Calculated properties

Zr2Mo3Ir (R-3m) | r²SCAN | volume per atom 17.8 Å³/atom
GeSbSe₃ (R-3) | HSE06+D3(BJ) | calculated Eg (direct) 0.366 eV
CV₂ (P-3m1), +1% [0001] uniaxial strain | DFT-LDA | calculated electronic band gap 0.00 eV [experiment: unstrained VC0.5 (alloy, orthorhombic, Pbcn): band gap = 0 eV (a metal, no gap)]
Sc₃SbSe₂Te₄ (R3m) | r2SCAN+D3(BJ) | mh* (harmonic average over directions) 0.503 m₀
Li₆YLuSb₄ (C2/m) | r²SCAN | lowest optical phonon frequency at Γ (imaginary shown as negative) 62.83 1/cm
LaYO₃ (Imma) | r2SCANh | calculated Eg (direct) 5.165 eV
CoGa (P2₁3) | PBEsol+SOC | D(E) averaged from about 0.2 eV below to about 0.2 eV above EF 0.956 states/eV per atom | maximum spin magnetic moment on a single atom 0.465 μ_B | maximum absolute local orbital moment 0.029 μ_B
RbTlBa₂Cl₆ (R3) | mTASK | calculated Eg (direct) 7.317 eV
WTlOI₂Br₂ (C2/m) | optB86b-vdW (remark: doubtful: it includes the strain energy of another functional's geometry) | formation energy from the elements -1.07 eV atom⁻¹
ScZrRuAu (P4mm) | HSE12 | D(E) averaged from about 0.2 eV below to about 0.2 eV above EF 0.420 states/eV per atom
Li₃TaO₄ (C2/m), (001)-plane biaxial strain: -2% | GGA-PBEsol | strain energy 6.083 meV/atom | average of the two in-plane principal stresses (tension taken as positive) -5.003 GPa
Sc₆Al₂CN (Fm-3m), +2.4% [111] uniaxial strain | PET-OMAD-S (machine-learned potential) | strain energy 5.910 meV/atom | σ (uniaxial, tension positive) 4.544 GPa
Ba₃W₂N₆ (I4/mmm) | HSE | volume per atom 16.5 Å³/atom
Y3Ru2In (P4/mmm), -1% biaxial strain in the (110) plane | GGA-PBEsol | lowest optical phonon frequency at Γ (imaginary shown as negative) 63.95 1/cm
Rb₂TlI₃ (Immm) | r²SCAN | lattice parameter along the a axis 5.148 Å | b 7.278 Å | c-axis lattice parameter 15.46 Å | D_calc 4.335 g/cm3 | average nearest-neighbour interatomic distance 3.604 Å | average distance from Rb to its 6 nearest neighbors 3.667 Å
Mn₄Al₃Si (P4/mmm), +2.25% (001) biaxial strain, out-of-plane dimension fixed | GGA-PBEsol | average nearest-neighbour interatomic distance 2.512 Å | d_min(Si–first shell) 2.412 Å | longest center-to-vertex distance in the Si coordination polyhedron 2.412 Å
SrCaRh₂Ge₂ (P4mm) | PET-OMat-S (machine-learned potential) | formation energy from the elements -0.71 eV atom⁻¹
Mg2SiO4 (Fddd) | r²SCAN | formation energy from the elements -2.98 eV atom⁻¹ [experiment: Mg2SiO4 (forsterite, Pnma): formation enthalpy = -2178 kJ/mol, or -3.225 eV/atom (298 K)]
MgCu₂Sn₂ (C2/m) | r²SCAN | incompressibility 70 GPa
Ba2STe (P4/mmm) | HSE | volume per atom 38.6 Å³/atom
BiSBr (P2₁/m) | DFT-LDA | volume per atom 29.2 Å³/atom [experiment: BiSBr (Pnma): volume = 26.00 Å³/atom (diffraction)]
CdGa4Bi4Se (R3m) | PET-OMAD-S (machine-learned potential) | elastic tensor component C44 13.92 GPa | isotropic Poisson ratio (VRH) 0.329 | longitudinal wave speed cL in a polycrystal 3.004 km/s | aggregate shear-wave velocity VS 1.517 km/s | elastic Debye temperature θD 161.2 K
In₂GaAl₂Sb₅ (R3m), pressurized to 1 GPa | GGA-PBEsol | calculated electronic band gap 0.00 eV
MgBe₅S₂Te₄ (P3m1) | r²SCAN (remark: without LO-TO splitting) | highest-frequency Γ mode without LO–TO splitting 610 1/cm